Simulation summary

formula  symmetry  case  experiment  theory  calculated bandgap energy [eV]
defect chalcopyrite mercury thiogallate  -  using the r²SCAN-relaxed structure  band gap 2.84 eV (single crystal, photoelectric measurements)  G0W0 from r²SCAN  2.99
tetragonal KN3  I4/mcm  -  -  r²SCANh  5.45
triclinic thallium antimony sulfide  -  -  band gap 1.54 eV (300 K, indirect, electroabsorption)  SCAN  1.63
Gd$_2$CuO$_4$ (gadolinium cuprate)  I4/mmm, #139  -  band gap 1.41 eV (powder, diffuse reflectance)  HSE06+D3  2.53